First-principles data

Crystal; Space group; Theory; Formation energy [eV per atom]; lab value
D019 yttrium trialuminide; -; BLYP; -0.47; formation enthalpy -185.6 kJ/mol (Calvet calorimetry)
chalcopyrite zinc germanium phosphide; #122; DFT-LDA; -0.22; formation enthalpy -96.7 kJ/mol
Li2ZnGe; F-43m; vdW-DF2; -0.31; -
Sr2Nb2O7; Cmc21; DFT-LDA; -3.28; -